Calculated properties

formula & space group & case & functional & remark & highest phonon wavenumber at q = 0 (without LO–TO splitting) [cm⁻¹] & measured \\
\hline
Y3CoZn2 & P4/mmm & - & PET-OMat-S (machine-learned potential) & without LO-TO splitting & 175 & - \\
O$_{4}$PtSe & I$\bar{4}$ & - & DFT (PBEsol) & without LO-TO splitting & 691 & - \\
GeCl2 & P212121 & - & rVV10 & without LO-TO splitting & 257 & - \\
orthorhombic LaScO3 & Pnma & -1.2% uniaxial strain along [010] & r2SCAN meta-GGA & without LO-TO splitting & 675 & - \\
MgSiO3 & R32 & at 2 GPa & r2SCAN meta-GGA & without LO-TO splitting & 849 & MgSiO3 (R-3) at ambient pressure: highest zone-centre phonon 802 cm⁻¹ (powder, 293 K, Raman spectroscopy) \\
AgCl$_{3}$Pb & Pm & - & r2SCAN meta-GGA & without LO-TO splitting & 226 & - \\
ordered Cd$_{0.5}$Zn$_{0.5}$S$_{0.625}$Se$_{0.375}$ & P3m1 & - & PET-MAD-S 1.6 (machine-learned potential) & without LO-TO splitting & 336 & - \\
BiSbTe & C2/m & at 1 GPa & rVV10 & without LO-TO splitting & 131 & - \\
K3LuBr6 & C2/m & on the lattice of K3LaBr6 & r2SCAN meta-GGA & without LO-TO splitting & 159 & - \\
Ag$_{4}$ScY & C2/m & - & r2SCAN meta-GGA & without LO-TO splitting & 220 & - \\
K6O2Te & P-31m & on the lattice of K6O2Se & HSE06 hybrid DFT & without LO-TO splitting & 320 & - \\
CoPtSe$_{4}$ & P2/m & under uniaxial strain of +3% in the [010] direction & r2SCAN+rVV10 & without LO-TO splitting & 281 & - \\
AgF$_{6}$KSi & P312 & - & PET-MAD-S 1.6 (machine-learned potential) & without LO-TO splitting & 695 & - \\
AuFRb$_{2}$ & R$\bar{3}$m & - & r2SCAN meta-GGA & without LO-TO splitting & 164 & - \\
Ir$_{2}$Mg$_{2}$Y & I4/mmm & - & MACE-MPA-0 (machine-learned potential) & without LO-TO splitting & 345 & - \\
Cu$_{2}$MgSnTe$_{4}$ & I$\bar{4}$2m & - & r2SCAN meta-GGA & without LO-TO splitting & 270 & - \\
AsBiSb$_{2}$Sc$_{4}$ & P2/m & -1.2% equibiaxial strain in (001) & PET-OMAD-S (machine-learned potential) & without LO-TO splitting & 262 & - \\
InGa3AsBi3 & Amm2 & +0.5% biaxial strain in the (001) plane & MACE-MPA-0+D3(BJ) (machine-learned potential) & without LO-TO splitting & 217 & - \\
AlF$_{6}$Ni & R$\bar{3}$ & lattice parameters set to CrNiF$_{6}$ values & DFT (PBEsol) & without LO-TO splitting & 614 & - \\
magnesium orthogermanate & Imma & under uniaxial strain of +1% in the [001] direction & HSE06 hybrid DFT & without LO-TO splitting & 810 & unstrained Mg2GeO4 (Fd-3m): highest zone-centre phonon 777 cm⁻¹ (powder, Raman) \\
lead diselenide & I4/mcm & under an applied pressure of 1 GPa & GFN1-xTB (tight binding) & without LO-TO splitting & 304 & - \\
WPd2 & Immm & +2% biaxial strain in the (001) plane & DFT (PBEsol) & without LO-TO splitting & 229 & - \\
L21 AlFe$_{2}$Nb & - & - & DFT (PBEsol) & without LO-TO splitting & 347 & - \\
Ag2AlBS4 & I-4 & -1.5% biaxial strain in the (001) plane & r2SCAN meta-GGA & without LO-TO splitting & 606 & - \\